DFT results

Ca₂CsH₆Rb [Fm-3m] by RPA@r2SCAN → E_form -0.51 eV per atom
Ag₂Ir₂Ni₃Pt₉ [I4/mmm] by PET-OMat-S (machine-learned potential) → E_form 0.02 eV per atom
CGeSi₉Sn₃ [Cm] by PBEsol → E_form 0.20 eV per atom
BiSbSe₅Sn₂ [Cm] by PBEsol → E_form -0.34 eV per atom
Mg3CuS2Te2 [C2] by TM (remark: doubtful: it includes the strain energy of another functional's geometry) → E_form -0.77 eV per atom
NbNi4Al5 [P4/mmm] by MACE-MPA-0 (machine-learned potential) → E_form -0.60 eV per atom
PPdSr [I4₁md] by PET-OMAD-S (machine-learned potential) → E_form -1.02 eV per atom
As₃Se₄ [R-3m] by r2SCAN+D3(BJ) → E_form 0.01 eV per atom
CrTiHfN3 [P3m1] by MACE-MPA-0 (machine-learned potential) (remark: not the ground state) → E_form -1.34 eV per atom
YCo2AlC [Cmcm] by r2SCAN+rVV10 → E_form -0.38 eV per atom
FrK₂NbO₄ [I-42m] by mBEEF (remark: doubtful: it includes the strain energy of another functional's geometry) → E_form -2.46 eV per atom
Mo₄Nb [Fmmm] by PET-MAD-S 1.6 (machine-learned potential) → E_form -0.03 eV per atom
Al₇Nb₆ [R-3m] by r²SCAN → E_form -0.40 eV per atom
SrMg2Rh [Cmcm] by r2SCAN+SOC → E_form -0.33 eV per atom
NiPt₄Ru [Amm2] by r²SCAN → E_form 0.01 eV per atom
AlCuNiZr [F-43m] by vdW-DF-cx (remark: doubtful: it includes the strain energy of another functional's geometry) → E_form -0.52 eV per atom
Ti3Se2 [I4/mmm], sheet, 1 layer by rVV10 → E_form -0.80 eV per atom
HfTaTi2Se8 [C2/m], sheet, 1 layer by HSE06+D3(BJ) (remark: doubtful: it includes the strain energy of another functional's geometry) → E_form -1.06 eV per atom
NbMoCr3C2 [Cm] by LDA (remark: doubtful: it includes the strain energy of another functional's geometry) → E_form -0.18 eV per atom
Al₈FeOs₂Ru [Pm] by PBEsol → E_form -0.43 eV per atom
AlB2-type HfB2 [P6/mmm] by vdW-DF-cx (remark: doubtful: it includes the strain energy of another functional's geometry) → E_form -1.09 eV per atom; vs experiment: formation enthalpy = -323.3 kJ/mol (298 K, Langmuir evaporation near 2600 K)
SrSeO4 [I41/a] by HSE06 → E_form -1.76 eV per atom; vs experiment: SrSeO4 (monoclinic, P21/c): formation enthalpy = -1156 kJ/mol
Co₃Fe₄Ni₉ [R-3m] by r²SCAN → E_form -0.11 eV per atom
CdI₆Sn₂ [C2/m], sheet, 1-layer-thick film by r2SCAN+D3(BJ)-ATM → E_form -0.77 eV per atom
Al₃As₄Ga₄InSb₄ [Cm] by vdW-DF-C09 (remark: doubtful: it includes the strain energy of another functional's geometry) → E_form -0.03 eV per atom
Cr₂V₃ [I4/mmm] by BEEF-vdW → E_form -0.06 eV per atom
Ag₃La₂Mg₃Y [Amm2] by PET-OMat-S (machine-learned potential) → E_form -0.28 eV per atom
Cd₂OTe [I-42d] by revTPSS (remark: doubtful: it includes the strain energy of another functional's geometry) → E_form -0.58 eV per atom
HgMgSe₂Te₂Zn₂ [Pm] by LDA (remark: doubtful: it includes the strain energy of another functional's geometry) → E_form -0.53 eV per atom
Cs₄Pd₂Se₃Te [Pm] by r2SCAN+D3(BJ) → E_form -1.02 eV per atom
HfN₅TiZr₃ [I4mm] by PBEsol → E_form -1.89 eV per atom
Cu₂LaNi [P6₃/mmc] by r²SCAN → E_form -0.15 eV per atom